First-principles data

Rb2GdDyO4 [P-3m1]
functional: HSE
remark: 4f levels left out
theoretical band-gap energy: 5.19 eV

MgMn₂Ni₉ [P4/mmm, No. 123]
functional: r²SCAN
theoretical band-gap energy: 0.00 eV

CsCuPdF₅ [Imma, No. 74]
functional: r²SCAN
theoretical band-gap energy: 0.27 eV

skutterudite CeFe₄P₁₂
functional: HSE
theoretical band-gap energy: 1.16 eV
expt.: band gap 0.13 eV (filled skutterudite, single crystal, fit to activated behaviour)

C17H11N3O3 [P21]
functional: HSE
theoretical band-gap energy: 2.69 eV

Ge2O3F2 [P-1]
functional: HSE
theoretical band-gap energy: 3.47 eV

BaSrPBr [R3m, No. 160]
functional: HSE
theoretical band-gap energy: 2.07 eV

NiInSe2 [Cc]
functional: HSE
theoretical band-gap energy: 0.00 eV

V₂SeS₃ [C2/m, No. 12]
functional: HSE
theoretical band-gap energy: 0.00 eV

Na₄H₂O [Pbam, No. 55]
functional: HSE
theoretical band-gap energy: 3.51 eV

tunisite (NaCa₂Al₄(CO₃)₄(OH)₈Cl)
functional: HSE
theoretical band-gap energy: 7.22 eV

TaNbFe2 [Fm-3m]
functional: r²SCAN
theoretical band-gap energy: 0.00 eV